{"formula": "Co2Fe5Ni5", "sg": "C2/m, #12", "xc": "SevenNet-0 (machine-learned potential)", "remark": "without LO-TO splitting", "highest optical phonon frequency at Γ [1/cm]": 262}
{"formula": "ordered Si0.5Ge0.5", "sg": "P-6m2, #187", "xc": "GGA-PBEsol", "remark": "without LO-TO splitting", "highest optical phonon frequency at Γ [1/cm]": 461, "experiment": "Si0.5Ge0.5 (diamond-type random alloy, Fd-3m): highest zone-centre phonon 490 cm⁻¹ (film, 300 K, Raman scattering)"}
{"formula": "Na3VTe4", "sg": "I-43m, #217", "xc": "GGA-PBEsol", "remark": "without LO-TO splitting", "highest optical phonon frequency at Γ [1/cm]": 279}
{"formula": "Ca3TiAl2O9", "sg": "P-3m1, #164", "xc": "MACE-MPA-0 (machine-learned potential)", "remark": "without LO-TO splitting", "highest optical phonon frequency at Γ [1/cm]": 760}
{"formula": "SrCa3Au4", "sg": "P3m1", "xc": "GGA-PBEsol", "remark": "without LO-TO splitting", "highest optical phonon frequency at Γ [1/cm]": 218}
{"formula": "Hf4CuNi3Ge8", "sg": "I-42m", "xc": "PET-OMat-S (machine-learned potential)", "remark": "without LO-TO splitting", "highest optical phonon frequency at Γ [1/cm]": 257}
{"formula": "LaCuGe", "sg": "P-6m2, #187", "case": "under biaxial strain of +1.5% in the (0001) plane, other dimensions fixed", "xc": "GGA-PBEsol", "remark": "without LO-TO splitting", "highest optical phonon frequency at Γ [1/cm]": 205}
{"formula": "C5H5N3O", "sg": "P-1, #2", "case": "at p = 6 GPa", "xc": "r2SCAN+D3(BJ)", "remark": "without LO-TO splitting", "highest optical phonon frequency at Γ [1/cm]": 3568}
{"formula": "MnNiF6", "sg": "R-3", "xc": "GGA-PBEsol", "remark": "without LO-TO splitting", "highest optical phonon frequency at Γ [1/cm]": 565}
{"formula": "In5P4Sb", "sg": "R3m", "xc": "PET-OMat-S (machine-learned potential)", "remark": "without LO-TO splitting", "highest optical phonon frequency at Γ [1/cm]": 308}
{"formula": "cubic SrTiO3", "sg": "Pm-3m", "case": "+2.4% biaxial strain in the (111) plane", "xc": "r²SCAN", "remark": "without LO-TO splitting", "highest optical phonon frequency at Γ [1/cm]": 512, "experiment": "unstrained SrTiO3 (cubic perovskite, Pm-3m): highest zone-centre phonon 546.1 cm⁻¹ (single crystal, 300 K, FTIR reflectivity)"}
{"formula": "IrPd2AgO6", "sg": "R3, #146", "xc": "SevenNet-0 (machine-learned potential)", "remark": "without LO-TO splitting", "highest optical phonon frequency at Γ [1/cm]": 512}
{"formula": "NaLaSn2O6", "sg": "P4/mmm, #123", "xc": "MACE-MPA-0 (machine-learned potential)", "remark": "without LO-TO splitting", "highest optical phonon frequency at Γ [1/cm]": 732}
{"formula": "BaYSe2H", "sg": "P4/mmm, #123", "xc": "PET-MAD-S 1.6+D3(BJ) (machine-learned potential)", "remark": "without LO-TO splitting", "highest optical phonon frequency at Γ [1/cm]": 1423}
{"formula": "Ir3Pt2Ni", "sg": "C2/m", "xc": "HSE", "remark": "without LO-TO splitting", "highest optical phonon frequency at Γ [1/cm]": 243}
{"formula": "Fe3SnSe2", "sg": "P63/mmc", "xc": "DFT-LDA", "remark": "without LO-TO splitting", "highest optical phonon frequency at Γ [1/cm]": 337}
{"formula": "BaSeI", "sg": "Immm, #71", "xc": "GGA-PBEsol", "remark": "without LO-TO splitting", "highest optical phonon frequency at Γ [1/cm]": 279}
{"formula": "Si3H12AlN", "sg": "R3m, #160", "xc": "rVV10", "remark": "without LO-TO splitting", "highest optical phonon frequency at Γ [1/cm]": 2229}
{"formula": "Mn2W5", "sg": "C2/m, #12", "xc": "MACE-MPA-0 (machine-learned potential)", "remark": "without LO-TO splitting", "highest optical phonon frequency at Γ [1/cm]": 226}
{"formula": "Ca3Ag2Sn", "sg": "P4/mmm", "xc": "GGA-PBEsol", "remark": "without LO-TO splitting", "highest optical phonon frequency at Γ [1/cm]": 188}
{"formula": "ordered Mg0.5Cd0.5Se", "sg": "P3m1, #156", "case": "lattice parameters set to MgZnSe2 values", "xc": "GGA-PBEsol", "remark": "without LO-TO splitting", "highest optical phonon frequency at Γ [1/cm]": 328}
{"formula": "Nb6Mo5Al", "sg": "Immm, #71", "xc": "PET-OMat-S (machine-learned potential)", "remark": "without LO-TO splitting", "highest optical phonon frequency at Γ [1/cm]": 309}
{"formula": "InGaAlSb3", "sg": "Cm, #8", "case": "+1.5% [001] uniaxial strain", "xc": "GGA-PBEsol", "remark": "without LO-TO splitting", "highest optical phonon frequency at Γ [1/cm]": 305}
{"formula": "TiSnS2Se2", "sg": "C2/m", "xc": "rVV10", "remark": "without LO-TO splitting", "highest optical phonon frequency at Γ [1/cm]": 307}